[DFT (LDA)] ordered SrSe₀.₂₅Te₀.₇₅ [Cmmm, No. 65]: formation energy = -1.9 eV per atom
[r2SCAN+rVV10] ordered Hf₀.₅Zr₀.₅Se₅ [Amm2, No. 38], under biaxial strain of -1.2% in the (001) plane: volume = 26 Å³ per atom
[vdW-DF3-opt1] BrC₅Cl₂I₂N [P2₁/c, No. 14]: formation energy = 0.0 eV per atom
[mBEEF] Sn3Si6C [Imm2] (remark: doubtful: the k-mesh, or the interpolation on it, may be too coarse): density of states within about 0.2 eV of the Fermi level = 0.131 states/eV per atom
[DFT-r2SCAN] GaAl5P5As [P3m1]: formation energy = -0.7 eV per atom
[vdW-DF] ordered Mg₀.₅Zn₀.₂₅Hg₀.₂₅Se [Cm, No. 8]: computed smallest direct gap = 1.307 eV
[BEEF-vdW] ReS₂Te₂W [P-3m1, No. 164] (remark: doubtful: it includes the strain energy of another functional's geometry): formation energy = -0.2 eV per atom
[DFT-HSE06] CrO₂Sr [P4/mmm, No. 123], lattice fixed to that of SrCuO₂ (remark: doubtful): computed band gap = 0.4 eV
[r2SCAN+D3(BJ)] InSbTe₃ [Cmc2₁, No. 36]: volume = 33 Å³ per atom
[M11] Rb2CaSnTe4 [I-42m]: computed band gap = 5.9 eV
[GW (G0W0@PBE)] beta-indium monoselenide [P6₃/mmc, No. 194], [1-100], [11-20] shear strain component = +1.2%: computed band gap = 1.2 eV [expt.: unstrained InSe (P63/mmc): band gap = 1.27 eV (300 K, optical absorption)]
[PET-OMat-S (machine-learned potential)] Co₃MoSi₅ [I-4m2, No. 119]: formation energy = -0.4 eV per atom
[DFT-r2SCAN] Li₆Ta₇ [R-3m, No. 166], lattice fixed to that of Ta₇Cu₆: density of states within about 0.4 eV of the Fermi level = 0.778 states/eV per atom
[DFT (LDA)] Al₂NP [Cm, No. 8]: volume = 14 Å³ per atom
[MACE-MPA-0 (machine-learned potential)] VRe2 [Fd-3m] (remark: without LO-TO splitting): highest zone-center phonon frequency = 277 cm⁻¹
[rVV10] C6H10Te6 [C2], at 6 GPa: density of states within about 0.4 eV of the Fermi level = 0.186 states/eV per atom
[HISS] D019 Co₃Mo [P6₃/mmc, No. 194]: net magnetic moment = 1.5 μB per atom
[r2SCAN+D3(BJ)] ordered Hf₀.₈Zr₀.₂S₂ [C2/m, No. 12], [010], [001] shear strain component = +1.5%: computed band gap = 1.3 eV
[Hartree-Fock] Ag₃As₂Na₃ [R-3m, No. 166]: onset of strong absorption (10 per μm) = 6.037 eV, reflectance at 589 nm = 15.52 %, refractive index at 589 nm = 2.300, extinction coefficient at 589 nm = 0.000, refractive index at 193 nm = 3.357, extinction coefficient at 193 nm = 0.722
[vdW-DF-C09] SeTeZr [P1, No. 1]: density of states within about 0.4 eV of the Fermi level = 0.223 states/eV per atom
[DFT-PBEsol] ordered GaSb₀.₅As₀.₅ [Ima2, No. 46]: volume = 27 Å³ per atom
[PET-OMAD-S (machine-learned potential)] PdPtSi₂ [P2₁/m, No. 11], +3.6% biaxial (010) strain at constant perpendicular cell length: energy relative to the unstrained cell = 40.19 meV/atom, mean in-plane stress, positive in tension = 11.22 GPa
[DFT-PBEsol] Ag₂AsCuSe₄ [Ama2, No. 40]: volume = 23 Å³ per atom
[DFT-PBEsol] CoMnPt₆ [P4mm, No. 99]: density = 18.64 g/cm³, mean distance to the nearest neighbour = 2.705 Å, lattice constant a = 3.851 Å, lattice constant c = 7.713 Å, mean distance from the Mn site to its 12 nearest neighbours = 2.735 Å